At the DFT-r2SCAN level, tetragonal bismuth(III) oxybromide (P4/nmm, No. 129) shows a lattice parameter along the a axis of 3.925 Å and a lattice constant c of 8.542 Å. Measurements on it find a = 3.915, c = 8.076 Å (tetragonal).
According to DFT (LDA), Tb2Ba3P4S16 (Pbcn, No. 60) has a lattice parameter along the a axis of 18.636 Å, a unit-cell parameter b of 10.055 Å and a lattice constant c of 12.361 Å. Experiment gives it a = 19.113, b = 10.261, c = 12.616 Å (293 K, diffraction, on the paper's own axes).
At the an optimally tuned hybrid level, o-silicon monophosphide (geometry from r2SCAN plus rVV10 nonlocal correlation) shows a computed bandgap energy of 1.98 eV. As measured, it has a band gap of 1.71 eV.
At the HSEsol level, spinel cadmium iron oxide (Fd-3m, No. 227) shows a computed bandgap energy of 3.30 eV. In the lab, it shows a band gap of 2.3 eV (n-type electrode).